Simulation summary

According to DFT-PBE, the (111) surface of MoIr3 [Pm-3m] (8.9 Å film) has an E_vac − EF of 5.42 eV.
According to DFT (LDA), a sheet of GeBiSbTe₄ [#160] (2-layer slab) (remark: doubtful) has an E_vac − EF of 5.38 eV.
At the optB88-vdW level, the point defect Va_S× (next to 1 Ta and 2 W) in a sheet of TaWMoS₆ (calculated in a cell of 27 atoms) (remark: doubtful) shows an E_vac − EF of 5.84 eV.
At the PBE+D3(BJ) level, a sheet of AuBiAsCl [#160] (3-layer slab) (remark: doubtful) shows an E_vac − EF of 4.95 eV.
According to DFT-PBE, the (010) orthorhombic molybdenum nickel boride surface (4.5 Å thick film) has an E_vac − EF of 4.98 eV.
At the vdW-DF level, the (110) surface of alpha-WB [I41/amd] (5.5 Å film) shows an E_vac − EF of 4.73 eV.
At the DFT (LDA) level, a (100) film of WGeSi (roughly 8 Å in thickness, outermost Ge sites occupied by Sn) shows an E_vac − EF of 4.79 eV.
According to DFT-PBEsol, the (111) Pt₃Au surface [#221] (6.9 Å thick film) has an E_vac − EF of 5.96 eV.
At the rev-vdW-DF2 level, a sheet of tetragonal ferrous telluride [#129] (3-layer slab) shows an E_vac − EF of 4.53 eV. In experiments on FeTe (P4/nmm), the work function is 4.43 eV (film, 10 layers, (001) face, UPS).
According to optB88-vdW, the (100) surface of RuNi3 [Pmmn] (8.2 Å film) has an E_vac − EF of 5.18 eV.
At the DFT-r2SCAN level, the (101̄0) facet of sederholmite (nickel monoselenide) (9.5 Å thick film) shows an E_vac − EF of 5.21 eV.
According to vdW-DF, the point defect Bi_Se in a sheet of In₃AlGa₂S₃Se₃ (site fraction 1/9) (remark: doubtful) has an E_vac − EF of 4.74 eV.
At the PBE+D3(BJ) level, a sheet of NbSeTe [#164] (5-layer slab) (remark: doubtful) shows an E_vac − EF of 5.32 eV.
According to DFT-r2SCAN, the (112̄0) facet of gray antimony (Sb) (4.4 Å thick film) (remark: doubtful: the k-mesh, or the interpolation on it, may be too coarse) has an E_vac − EF of 4.47 eV. In the lab, Sb (rhombohedral, R-3m) shows a work function of 4.6 eV.
According to r2SCAN+D4, the (111) surface of fluorite-type LaH2 [Fm-3m] (9.7 Å film) has an E_vac − EF of 2.53 eV.
At the DFT-PBE level, the (001) marcasite iron ditelluride surface [#58] (5.8 Å thick film) (remark: doubtful) shows an E_vac − EF of 4.67 eV.
At the PBE+D3(BJ) level, a sheet of InSbSeTe₂ [#160] (3-layer slab) (remark: doubtful) shows an E_vac − EF of 4.22 eV.
At the DFT-PBEsol level, the (001) orthorhombic nickel monogermanide surface [#62] (8.6 Å thick film) shows an E_vac − EF of 4.56 eV.
At the rev-vdW-DF2 level, a sheet of GeBi2Se4 [R3m] (1 layer) (remark: doubtful) shows an E_vac − EF of 5.91 eV.
At the DFT-PBE level, a (001) film of Ta (about 10 Å thick, with W for the outermost Ta) shows an E_vac − EF of 4.04 eV.
According to DFT-PBE, the (100) TaNbTe₈ surface [#89] (13.0 Å thick film) has an E_vac − EF of 4.62 eV.
At the rev-vdW-DF2 level, the (112̄0) dibarium nitride surface [#166] (9.9 Å thick film) shows an E_vac − EF of 2.45 eV.
At the DFT-PBE level, the (010) tungsten diphosphide surface [#36] (22.4 Å thick film) shows an E_vac − EF of 4.93 eV.
At the DFT-PBE level, the (110) surface of Li [Im-3m] (7.3 Å film) shows an E_vac − EF of 3.34 eV. As measured, Li (Im-3m) has a work function of 2.9 eV.